Simulation summary

cesium lithium vanadium sulfide (Cs2LiVS4) (Fddd) by GGA-PBE => volume 31.9 Å³/atom; vs experiment: volume = 29.98 Å³/atom (diffraction)
Ti6RhZn (Pm-3) by GGA-PBE => volume 16.0 Å³/atom
lead manganese tungstate (Fm-3m) by r2SCAN+U => volume 13.3 Å³/atom
lutetium oxychloride (R-3m) by GGA-PBE => volume 20.6 Å³/atom
strontium tetraborate (C2) by GGA-PBE => volume 8.7 Å³/atom; vs experiment: SrB4O7 (Pmn21): volume = 8.42 Å³/atom (diffraction)
lanthanum arsenate (I41/amd) by r2SCAN meta-GGA => volume 15.0 Å³/atom
lanthanum gallium germanide (La2GaGe2) (Cmcm) by DFT-LDA => volume 23.5 Å³/atom
uranium tungsten carbide (U2W2C3) (C2/m) by r2SCAN meta-GGA => volume 14.4 Å³/atom
strontium molybdenum oxide (Sr3MoO6) (P21/c) by GGA-PBE => volume 15.0 Å³/atom
Na2Tl10O5Cl2 (P2/m) by r2SCAN+rVV10 => volume 23.3 Å³/atom
Ta3AlC2 MAX phase by r2SCAN meta-GGA => volume 13.2 Å³/atom; vs experiment: volume = 13.18 Å³/atom (293 K, diffraction)
LuCuAl2 (Cmcm) by r2SCAN meta-GGA => volume 17.1 Å³/atom
monoclinic wolframite scandium niobate by r2SCAN meta-GGA => volume 11.6 Å³/atom
lithium cobalt germanide (Li2CoGe) (F-43m) by r2SCAN meta-GGA => volume 12.8 Å³/atom
GeP (P4/mmm) by r2SCAN+D4 => volume 17.7 Å³/atom; vs experiment: GeP (C2/m): volume = 20.75 Å³/atom (90 K, diffraction)
zirconium trichloride (Immm) by r2SCAN+rVV10 => volume 24.3 Å³/atom; vs experiment: ZrCl3 (C2/m): volume = 40.84 Å³/atom (diffraction)